First-principles data

## Ge2Ga2Te5 (P-3m1), biaxially strained by -1% in the (0001) plane
rev-vdW-DF2 results
mean atomic volume: 26.9 A^3/atom

## YZnSn (Imma)
DFT (r2SCAN) results
N(E) within ~0.2 eV of E_F: 0.511 states/eV per atom

## YAlO3 (R32)
DFT (PBEsol) results
mean atomic volume: 11.3 A^3/atom
measured: YAlO3 (P63/mmc): volume 12.34 Å³/atom (diffraction)

## MgZnO2 (R3m), biaxially strained by +1.2% in the (0001) plane
DFT (PBEsol) results
total energy per atom referenced to zero strain: 2.501 meV per atom
average of the two in-plane principal stresses (tension taken as positive): 2.991 GPa

## NaNbSe2 (P63/mmc), biaxially strained by +2.4% in the (0001) plane
vdW-DF-cx results
hole conductivity effective mass (directional harmonic mean): 0.735 mₑ
total energy per atom referenced to zero strain: 10.98 meV per atom
average of the two in-plane principal stresses (tension taken as positive): 3.476 GPa

## Zn2STe (Cm)
SevenNet-0 (machine-learned potential) results
E_f: -0.59 eV atom⁻¹

## Fe5CoSe6 (P-3m1), [11-20] axis strained uniaxially by -0.75%
DFT (PBE) results
N(E) within ~0.4 eV of E_F: 1.111 states/eV per atom
spin polarisation near the Fermi level: -43.54 %
max. atomic spin moment m_s: 2.381 Bohr magnetons
total energy per atom referenced to zero strain: 0.300 meV per atom
σ (uniaxial, tension positive): -0.731 GPa

## cubic InP (F-43m)
WC results
theoretical E_g (direct): 0.455 eV
measured: band gap 1.29 eV (zinc-blende)

## Ti2Pt2GeSi (P-4m2), +1.5% biaxial strain in the (001) plane
B3LYP results
theoretical E_g (direct): 2.048 eV

## SnNb2Te6, 2D form
DFT (PBE) results
remark: doubtful: it includes the strain energy of another functional's geometry
E_f: -0.29 eV atom⁻¹

## TaWMoP3 (Amm2), +2.4% uniaxial strain along [100], other dimensions held
r2SCAN+rVV10+SOC results
N(E) within ~0.2 eV of E_F: 0.421 states/eV per atom

## SnGeS3Se (P1), biaxially strained by +3% in the (001) plane
optB86b-vdW results
electron band mass: 0.36 mₑ

## CsRbBa2Cl6 (P4/mmm)
DFT (PBE) results
electron band mass: 0.49 mₑ

## In3GaSe4 (P3m1), +1% axial strain along [0001] at fixed cross-section
PET-OMAD-S+D3(BJ) (machine-learned potential) results
remark: without LO-TO splitting
highest optical phonon frequency at Γ: 260 cm⁻¹

## Sr2RuSnO6 (I4/m), +1.6% uniaxial strain along [001]
DFT (r2SCAN) results
net spin moment: 0.20 μ_B/atom

## CoNiSi4 (P4/mmm), +3% biaxial strain in the (001) plane, other dimensions held
DFT (PBEsol) results
theoretical energy gap: 0.00 eV